Calculated properties

CaV<sub>2</sub>O<sub>6</sub> in C2/m by r2SCAN → modulus of rigidity 43.4 GPa, elastic modulus 106 GPa, lateral contraction ratio ν 0.22, density 3.57 g/cm^3, hydrostatic bulk modulus 47.3 GPa, universal elastic anisotropy index 2.5; vs measured: bulk modulus = 49.1 GPa (powder, high-pressure synchrotron X-ray diffraction)
La<sub>2</sub>Rh<sub>3</sub>AgSn<sub>4</sub> in P-4m2 by r2SCAN → interband part of Im ε(ω) at a photon energy of 0.5 eV 85, interband part of Im ε(ω) at a photon energy of 0.75 eV 43, interband part of Im ε(ω) at a photon energy of 1 eV 28, interband part of Im ε(ω) at a photon energy of 1.25 eV 17, interband part of Im ε(ω) at a photon energy of 1.5 eV 13, interband part of Im ε(ω) at a photon energy of 2 eV 12
La<sub>2</sub>YO<sub>3</sub> in P-3m1 by r2SCAN → electron occupation of the 5d subshell per lanthanum atom 1.8, centre of gravity of the occupied La 5d states with respect to the Fermi energy -2.81 eV, electron occupation of the 4f subshell per lanthanum atom 0.2, centre of gravity of the occupied La 4f states with respect to the Fermi energy -2.52 eV, electron occupation of the 4d subshell per yttrium atom 1.4, centre of gravity of the occupied Y 4d states with respect to the Fermi energy -4.89 eV
Tl2AlPu3O12 in C2/m by r2SCAN+U → atomic volume 15.3 A^3/atom
BaPaPO2 in P4mm by r2SCAN → principal component of the electric field gradient at the phosphorus site -0.25 ×10²¹ V/m², (V<sub>xx</sub> − V<sub>yy</sub>)/V<sub>zz</sub> at the P site 0.00, principal component of the electric field gradient at the oxygen site 0.71 ×10²¹ V/m², (V<sub>xx</sub> − V<sub>yy</sub>)/V<sub>zz</sub> at the O site 0.31, magnitude of e²qQ/h at the O site 0.437 MHz, frequency of the uppermost O NQR line 0.129 MHz
BaCuIn3 in I4mm by r2SCAN → bulk modulus B<sub>0</sub> 49 GPa
ZnNi7Fe16O32 in P1 by r2SCAN+U → nearest-neighbour Fe–O distance 1.87 Å, nearest-neighbour Zn–O distance 1.94 Å, nearest-neighbour Ni–O distance 2.01 Å
Na<sub>5</sub>Nd<sub>4</sub>Ge<sub>4</sub>O<sub>16</sub>F in I-4 by r2SCAN → heat of formation -2.63 eV atom⁻¹
CuWO3F2 in P21/m by r2SCAN shifted to the HSE06 gap → direct optical absorption onset E<sub>onset</sub> at 1 μm⁻¹ 4.57 eV, calculated absorption onset relative to the band gap 0.15 eV, direct optical absorption onset E<sub>onset</sub> at 10 μm⁻¹ 4.86 eV, direct absorption coefficient at 589 nm 0.00 per μm, photovoltaic efficiency limit of a 0.5 μm film from direct optical transitions 0.0 %
Co3Te8 in R-3 by r2SCAN → nearest-neighbour Co–Te distance 2.59 Å
MgV<sub>2</sub>O<sub>4</sub> in P-1 by r2SCAN+U → heat of formation -2.64 eV atom⁻¹
Pt<sub>8</sub>Al<sub>2</sub>Si in C2/m by r2SCAN → electron occupation of the 5d subshell per platinum atom 9.0, centre of gravity of the occupied Pt 5d states with respect to the Fermi energy -3.48 eV, electron occupation of the 3p subshell per aluminum atom 2.2, centre of gravity of the occupied Al 3p states with respect to the Fermi energy -4.66 eV, electron occupation of the 3p subshell per silicon atom 2.7, centre of gravity of the occupied Si 3p states with respect to the Fermi energy -5.40 eV
NbNi<sub>14</sub>Al in P4/mmm by r2SCAN → density of states at the Fermi energy 1.03 per eV per atom
RbK2BiI6 in R3 by r2SCAN+rVV10 → distance to the convex hull 46 meV/atom, E<sub>coh</sub> per atom 2.59 eV atom⁻¹, density 3.92 g/cm^3, E<sub>form</sub> (SOC) -1.150 eV atom⁻¹
FeCo2Ni9 in P4/mmm by r2SCAN → magnetization M 1.14 μ_B/atom
EuAu<sub>2</sub>(SO<sub>4</sub>)<sub>4</sub> in C2/m by r2SCAN → plasma frequency 0.58 eV, root-mean-square Fermi velocity 0.73 ×10⁵ m/s, ρ<sub>0λ</sub> product 118 ×10⁻¹⁶ Ω m², ω<sub>p</sub>,min 0.12 eV, largest principal plasma frequency 0.79 eV, figure of merit ρλ along the optimal transport axis 66.3 ×10⁻¹⁶ Ω m²
Nb3PdAu in I4mm by r2SCAN → ρλ product along the least favorable axis 29.3 ×10⁻¹⁶ Ω m²
Sr<sub>2</sub>Cu<sub>3</sub>InGa<sub>4</sub> in P-4m2 by r2SCAN (remark: metallic, and in good metals electrons carry most of the heat) → B/G ratio 1.93, v<sub>l</sub> 4.23 km s⁻¹, transverse sound velocity 2.34 km s⁻¹, v<sub>m</sub> 2.60 km s⁻¹, Debye temperature θ<sub>D</sub> 286 K, κ<sub>min</sub> 0.67 W/m-K
AcCr<sub>3</sub>(BO<sub>3</sub>)<sub>4</sub> in R32 by r2SCAN+U → calculated E<sub>gap</sub> 3.31 eV
La(HCO<sub>2</sub>)<sub>3</sub> in R3m by HSE06 → calculated E<sub>gap</sub> 6.12 eV
Co<sub>3</sub>Ni in Pmmn by r2SCAN → plasma frequency 6.23 eV, root-mean-square Fermi velocity 5.48 ×10⁵ m/s, ρ<sub>0λ</sub> product 9.16 ×10⁻¹⁶ Ω m², ω<sub>p</sub>,min 6.14 eV, largest principal plasma frequency 6.33 eV, figure of merit ρλ along the optimal transport axis 7.78 ×10⁻¹⁶ Ω m²
TmTi<sub>2</sub>Ga<sub>4</sub> in I4/mmm by r2SCAN → electron occupation of the 5d subshell per thulium atom 2.2, centre of gravity of the occupied Tm 5d states with respect to the Fermi energy -2.37 eV, electron occupation of the 3d subshell per titanium atom 2.9, centre of gravity of the occupied Ti 3d states with respect to the Fermi energy -1.53 eV, electron occupation of the 4s subshell per gallium atom 1.1, centre of gravity of the occupied Ga 4s states with respect to the Fermi energy -6.82 eV
EuB<sub>6</sub> in Pm-3m by r2SCAN → plasma frequency 1.69 eV, root-mean-square Fermi velocity 2.06 ×10⁵ m/s, ρ<sub>0λ</sub> product 48.2 ×10⁻¹⁶ Ω m²; vs measured: plasma energy = 0.606 eV (single crystal, 6 K, optical reflectivity)
Y<sub>2</sub>Sc<sub>2</sub>C<sub>2</sub>N in C2/m by r2SCAN → nearest-neighbour Sc–N distance 2.21 Å, nearest-neighbour Sc–C distance 2.22 Å, nearest-neighbour Y–C distance 2.44 Å